First-principles data

In experiments on CuGaI4 (I-4), a = 6.123, c = 11.497 Å (diffraction). We ran DFT (PBEsol) on CuGaI$_4$ (I$\bar{4}$) and found that its density ρ is 5.001 g/cm3, its mean NN distance is 2.573 Å, its lattice constant a is 6.126 Å, its length of lattice vector c is 11.34 Å and its average Ga-site bond length (4 nearest neighbors) is 2.579 Å. When Pb3STe2 (P-3m1) is calculated with r2SCAN meta-GGA, the density ρ is 7.879 g/cm3, the mean NN distance is 3.140 Å, the lattice constant a is 4.488 Å, the length of lattice vector c is 10.98 Å and the Pb-site bond distance averaged over the first neighbor shell is 3.180 Å. When La$_6$LuScO$_2$ (Fm$\bar{3}$m) is calculated with r2SCAN meta-GGA, the density ρ is 6.617 g/cm3, the mean NN distance is 2.786 Å, the lattice constant a is 10.29 Å and the average La-site bond length (2 nearest neighbors) is 2.572 Å. We ran r2SCAN meta-GGA on RbAgMg$_2$Sb$_2$ (P4mm) and found that its density ρ is 4.257 g/cm3, its mean NN distance is 3.019 Å, its mean nearest-neighbour (NN) distance of rubidium for a coordination number of 9 is 3.939 Å and its mean nearest-neighbour (NN) distance of silver for a coordination number of 9 is 3.139 Å. When SrPdGa$_3$ (I4mm) is calculated with r2SCAN meta-GGA, the density ρ is 6.552 g/cm3, the mean NN distance is 2.686 Å, the lattice constant a is 4.359 Å, the length of lattice vector c is 10.75 Å and the Ga-site bond distance averaged over the first neighbor shell is 2.796 Å. We ran r2SCAN meta-GGA on ScTiPtGa (P4mm) and found that its density ρ is 8.929 g/cm3, its mean NN distance is 2.786 Å, its lattice constant a is 2.933 Å, its length of lattice vector c is 7.732 Å and its average Pt-site bond length (12 nearest neighbors) is 2.848 Å. In experiments on CsPbCl3 (cubic perovskite, Pm-3m), the density is 4.168 g/cm³ (323 K, X-ray). We ran HSE06 hybrid DFT on CsPbCl$_3$ (I4/mcm) and found that its density ρ is 4.108 g/cm3, its mean NN distance is 3.019 Å, its lattice constant a is 7.915 Å, its length of lattice vector c is 11.52 Å and its average Cl-site bond length (2 nearest neighbors) is 2.876 Å. When KSc2FeO6 (R-3) is calculated with DFT (PBEsol), the density ρ is 3.677 g/cm3, the mean NN distance is 1.967 Å, the lattice constant a is 5.628 Å, the length of lattice vector c is 13.87 Å and the average Sc-site bond length (6 nearest neighbors) is 2.109 Å. We ran r2SCAN meta-GGA on InAl3Sb4 (R3m) and found that its density ρ is 4.598 g/cm3, its mean NN distance is 2.689 Å, its lattice constant a is 4.432 Å, its length of lattice vector c is 43.48 Å and its average Sb-site bond length (4 nearest neighbors) is 2.716 Å. We ran r2SCAN meta-GGA on LiHBrI (Pm) and found that its density ρ is 3.134 g/cm3, its mean NN distance is 2.097 Å, its lattice constant a is 4.101 Å, its length of lattice vector b is 4.031 Å, its length of lattice vector c is 6.932 Å and its conventional unit cell angle β is 96.78 deg. When Hf4PdAl (I422) is calculated with DFT (PBEsol), the density ρ is 12.14 g/cm3, the mean NN distance is 2.752 Å, the lattice constant a is 6.754 Å, the length of lattice vector c is 5.079 Å and the average Pd-site bond length (2 nearest neighbors) is 2.540 Å. We ran r2SCAN meta-GGA on BAl$_3$P$_2$As$_2$ (Pmm2) and found that its density ρ is 3.260 g/cm3, its mean NN distance is 2.294 Å, its lattice constant a is 3.746 Å, its length of lattice vector b is 3.764 Å, its length of lattice vector c is 10.97 Å and its average B-site bond length (4 nearest neighbors) is 2.178 Å. We ran r2SCAN meta-GGA on Au3Al2 (I4/mmm) and found that its density ρ is 13.01 g/cm3, its mean NN distance is 2.721 Å, its lattice constant a is 3.430 Å, its length of lattice vector c is 14.00 Å and its average Au-site bond length (14 nearest neighbors) is 2.982 Å. When ScCu$_3$ (P6$_3$/mmc) is calculated with r2SCAN meta-GGA, the density ρ is 6.905 g/cm3, the mean NN distance is 2.575 Å, the lattice constant a is 5.540 Å, the length of lattice vector c is 4.263 Å and the average Cu-site bond length (12 nearest neighbors) is 2.705 Å. When MgZrO$_3$ (Imma) is calculated with HSE06 hybrid DFT, the density ρ is 4.617 g/cm3, the mean NN distance is 2.035 Å, the lattice constant a is 5.694 Å, the length of lattice vector b is 7.863 Å, the length of lattice vector c is 5.254 Å and the average Mg-site bond length (5 nearest neighbors) is 2.137 Å. We ran r2SCAN meta-GGA on TaV$_2$Mo$_5$ (I4/mmm) and found that its density ρ is 10.35 g/cm3, its mean NN distance is 2.708 Å, its lattice constant a is 6.249 Å, its length of lattice vector c is 6.264 Å and its average V-site bond length (8 nearest neighbors) is 2.708 Å.